orthorhombic Fe1 Nb1 O4 (Cmmm, no. 65); DFT-PBEsol (remark: not the ground state); unit-cell edge length a: 6.523 Å; lattice constant b: 6.702 Å; unit-cell parameter c: 3.023 Å; density: 5.346 g/cm3; average nearest-neighbour interatomic distance: 1.981 Å
tetragonal Al2 Ni1 Rh1 (P4/mmm, no. 123), +2.4% uniaxial strain along [001]; DFT (r2SCAN); density of states N(E) averaged over approximately EF ± 0.2 eV: 0.399 states/eV per atom; average vF: 4.936 10⁵ m/s
PdSeS (Pca21), -0.75% biaxial strain in the (001) plane; rVV10; unit-cell edge length a: 7.533 Å; lattice constant b: 5.809 Å; unit-cell parameter c: 5.777 Å; density: 5.714 g/cm3; average nearest-neighbour interatomic distance: 2.316 Å; shortest center-to-vertex distance in the Pd coordination polyhedron: 2.379 Å
hexagonal O2 Si1 (P6322, no. 182), +1.5% biaxial strain in the (11-20) plane, other dimensions held; DFT-PBE; average nearest-neighbour interatomic distance: 1.626 Å; shortest center-to-vertex distance in the Si coordination polyhedron: 1.626 Å; longest Si bond length in the first coordination shell: 1.629 Å
orthorhombic Mg1 Pb1 (Pmma, no. 51); DFT (r2SCAN); density of states N(E) averaged over approximately EF ± 0.2 eV: 0.394 states/eV per atom; average vF: 12.43 10⁵ m/s
rhombohedral Al8 N1 P7 (R3m, no. 160); DFT (LDA); average electron effective mass: 0.34 m_e
Pd2Se3S (P21), -1% uniaxial strain along [010]; rev-vdW-DF2 (remark: doubtful); density of states N(E) averaged over approximately EF ± 0.4 eV: 0.188 states/eV per atom
orthorhombic Ba3 O9 Sn1 Zr2 (Cmmm, no. 65); DFT (r2SCAN) (remark: doubtful); hole effective mass (harmonic mean over directions): 1.238 m_e
trigonal Cr1 F9 Fe2 (P-3m1, no. 164); PBE+U; magnetization M: 0.00 μ_B/atom
HfFe6Ge6-type GdMn6Ge6; PBE+U; unit-cell edge length a: 5.188 Å; unit-cell parameter c: 8.190 Å; vs experiment: a = 5.242, c = 8.184 Å
Bi2 Ge1 Se1 Te3, free-standing 2D crystal; revPBE; hole effective mass (harmonic mean over directions): 0.839 m_e
hexagonal Mo1 Se1 Te1 (P63mc, no. 186); DFT (r2SCAN) (remark: doubtful: it includes the strain energy of another functional's geometry); formation energy per atom: -0.50 eV atom⁻¹
hexagonal Co2 O1 S1 (P-6m2, no. 187), at 10 GPa; WC; average vF: 1.984 10⁵ m/s
RhCo3 (Cmmm), -0.8% biaxial strain in the (010) plane; DFT-PBE; magnetization M: 1.44 μ_B/atom
ordered W0.5Mo0.5Se2, free-standing 2D crystal; DFT-PBE; VBM depth below vacuum: 5.21 eV
orthorhombic Ni3 Pd1 (Cmmm, no. 65), -2.4% biaxial strain in the (100) plane; DFT-PBEsol; V/N: 11.3 Å3/atom
ZnS (P63mc), started as P63mc (form 1); HSE06@PBE; calculated smallest valence-to-conduction band gap at the same k-point: 3.319 eV; vs experiment: ZnS (β, zincblende, F-43m): band gap 3.84 eV
HfCl4 (P2/c), +6.75% shear strain between [010] and [001]; GLLB-SC; calculated band gap Eg: 6.22 eV
rock salt YAs (Fm-3m, no. 225), on the lattice of YP; DFT-PBEsol; density of states N(E) averaged over approximately EF ± 0.2 eV: 0.120 states/eV per atom; shear modulus (VRH average): 62.97 GPa; E_Hill: 159.0 GPa; single-crystal elastic constant C11: 275.6 GPa; single-crystal elastic constant C12: 29.65 GPa; single-crystal elastic constant C44: 38.82 GPa
ordered PbS0.5Se0.5, free-standing 2D crystal; DFT-PBEsol (remark: doubtful); EA: 3.16 eV
trigonal Se3 Sn3 Te5 W1 (P3m1, no. 156); rev-vdW-DF2; density of states N(E) averaged over approximately EF ± 0.4 eV: 0.531 states/eV per atom
Ga2 Se2 Te1, free-standing 2D crystal; PET-OMAD-S (machine-learned potential); mean in-plane stiffness (2D Young's modulus): 85.17 N/m
W2V2Se3Te5 (P3m1); BLYP; density of states N(E) averaged over approximately EF ± 0.4 eV: 0.338 states/eV per atom; spin polarization P close to the Fermi level: -19.30 %; maximum site-projected spin moment: 1.016 Bohr magnetons
Pb2PH (P3m1); DFT-PBEsol; V/N: 22.7 Å3/atom
trigonal As3 Ga1 In2 (P3m1, no. 156); MACE-MPA-0 (machine-learned potential); V/N: 27.8 Å3/atom
NaLaZr2O6 (Pmma), Pmma order with 67% unlike pairs; DFT (r2SCAN); formation energy per atom: -3.52 eV atom⁻¹
hexagonal K1 Nb1 Se2 (P63/mmc, no. 194), -1% biaxial strain in the (0001) plane; GW (G₀W₀@PBE); calculated band gap Eg: 1.00 eV
Cd2TiSnO6 (R3), -2% biaxial strain in the (0001) plane; DFT-PBEsol; εzz (z normal to the (0001) plane): 2.249 %
trigonal Ag1 Al1 Cu1 (P3m1, no. 156); vdW-DF2; density of states N(E) averaged over approximately EF ± 0.2 eV: 0.295 states/eV per atom; average vF: 9.618 10⁵ m/s
trigonal Mo1 S2 Se2 Ta1 (P3m1, no. 156), at 6 GPa; PBE+D3(BJ); unit-cell edge length a: 3.230 Å; unit-cell parameter c: 11.75 Å; density: 7.802 g/cm3; average nearest-neighbour interatomic distance: 2.453 Å; shortest center-to-vertex distance in the S coordination polyhedron: 2.395 Å; longest S bond length in the first coordination shell: 2.428 Å
monoclinic ordered Ga0.5Al0.5As (Cm, no. 8), +1.6% uniaxial strain along [100]; DFT-PBEsol; longest Al bond length in the first coordination shell: 2.480 Å; average transverse strain: -0.341 %
trigonal Mg1 N2 Sn1 (P3m1, no. 156), -1.6% biaxial strain in the (11-20) plane; MACE-MPA-0 (machine-learned potential); V/N: 14.2 Å3/atom